Calculated properties

crystal  space group  case  expt.  method  remark  result
ordered SnZr₀.₅Ti₀.₅O₃  Pmm2, no. 25  uniaxial ε_[001] = +3%, ε_⊥ = 0  -  optB88-vdW  doubtful  CBM effective mass 1.46 m_e
ordered In₀.₄Al₀.₄Ga₀.₂P  C2, no. 5  -  -  LDA  doubtful: it includes the strain energy of another functional's geometry  enthalpy of formation -0.41 eV atom⁻¹
SrPbTi2O6  P4/mmm  at 6 GPa  -  GGA-PBE  doubtful  reciprocal of the direction-averaged inverse hole effective mass 1.421 m_e
Mn₃O₅Zn₂  I4/mmm, no. 139  -  -  GGA-PBEsol  -  theoretical density 6.091 g/cm3; average nearest-neighbor distance ⟨d_NN⟩ 2.135 Å; a-axis lattice constant 3.019 Å; unit-cell parameter c 22.47 Å; average nearest-neighbor distance at the 6-coordinate Zn site 2.164 Å
BiNbO₄  P1̄, no. 2  -  band gap = 3.36 eV (powder, diffuse reflectance)  HSE06@PBE  -  calculated direct gap E_g,dir 4.243 eV
AlGaInO₆Sc  Cm, no. 8  uniaxial strain ε = +1.6% along [010]  -  GGA-PBEsol  -  d_max from Ga to its first coordination shell 1.860 Å; mean transverse strain ε_trans -0.493 %
NbO₈Zr₃  I4/mmm, no. 139  under 4.5 GPa pressure  -  r²SCAN  -  average volume per atom 10.6 Å³ per atom
AlGa₂In₃Sb₆  P3m1, no. 156  P3m1 site ordering, fraction of unlike pairs = 25%  -  PBEsol+D3(BJ)  doubtful: it includes the strain energy of another functional's geometry  energy relative to the P3m1 ordering with 0% unlike pairs 1.223 meV/atom
Ga₂Ge₂Te₅  P3̄m1, no. 164  +0.8% (0001) biaxial strain  -  rev-vdW-DF2  -  average volume per atom 27.3 Å³ per atom
SrMgH4  Cmc21  at 4 GPa  -  GGA-PBE  without LO-TO splitting  top zone-centre optical mode 1497 cm⁻¹
SrAl2PbO6  P4/mmm  -  -  GGA-PBEsol  doubtful: it includes the strain energy of another functional's geometry  enthalpy of formation -2.49 eV atom⁻¹
NbPt₂S₆  C2/m, no. 12  -  -  LDA  -  DOS within ~0.2 eV of E_F 0.562 states/eV per atom
CO₄Si  C222₁, no. 20  -  -  GGA-PBE  -  average volume per atom 10.6 Å³ per atom
thortveitite-type Mn₂O₇V₂  -  uniaxial strain ε = +1.2% along [010]  Mn2O7V2 (beta, monoclinic, C2/m): a = 6.713, b = 8.725, c = 4.969 Å (diffraction, on the paper's own axes); unstrained Mn2O7V2 (thortveitite type, C2/m): density = 3.8 g/cm³ (X-ray)  GGA-PBE  -  a-axis lattice constant 6.378 Å; lattice parameter b 8.884 Å; unit-cell parameter c 5.046 Å; theoretical density 3.845 g/cm3; average nearest-neighbor distance ⟨d_NN⟩ 1.815 Å; shortest V–neighbor distance in the first coordination shell 1.744 Å
InLi₂Sb  P4/mmm, no. 123  -  -  revPBE  doubtful: it includes the strain energy of another functional's geometry  enthalpy of formation -0.32 eV atom⁻¹
Al₂BaO₆Sn  R3, no. 146  -  -  GGA-PBEsol  -  reciprocal of the direction-averaged inverse hole effective mass 1.341 m_e
Al₂NP  P4̄m2, no. 115  -  -  r²SCAN  -  G_VRH 71.49 GPa; Young's modulus (Voigt–Reuss–Hill average) 181.2 GPa; elastic constant C11 225.8 GPa; elastic constant C12 68.18 GPa; elastic constant C13 101.3 GPa; elastic constant C33 176.3 GPa
Co₄Sb₂Si  I4/mcm, no. 140  -  -  GGA-PBE  -  magnetization M 0.23 μB/atom
Pt₆Si₆V  P6/mmm, no. 191  under 10 GPa pressure  -  GGA-PBE  -  DOS within ~0.4 eV of E_F 0.455 states/eV per atom; spin polarization ratio near the Fermi energy 13.28 %; maximum local spin moment 2.036 μ_B
B₂GaLaO₆  R3, no. 146  -  -  AM05  -  calculated direct gap E_g,dir 3.621 eV
Sr2AlTaO6  P4/mmm  +1.5% biaxial strain in the (110) plane  -  r²SCAN  doubtful  reciprocal of the direction-averaged inverse hole effective mass 1.281 m_e
PPrV  Pnma, no. 62  -  -  GGA-PBE  -  enthalpy of formation -0.77 eV atom⁻¹
ordered Cd₀.₂₅Mg₀.₅Zn₀.₂₅S₀.₇₅Se₀.₂₅  Cm, no. 8  +1.2% (001) biaxial strain  -  PBEsol+D3(BJ)  -  reciprocal of the direction-averaged inverse hole effective mass 0.476 m_e; strain-induced change in total energy 0.931 meV/atom; average in-plane stress (σ_xx + σ_yy)/2 (tensile > 0) 0.605 GPa
zinc-blende GaN  F-43m  -  band gap = 3.23 eV (β, 300 K, direct)  LDA  -  calculated direct gap E_g,dir 1.724 eV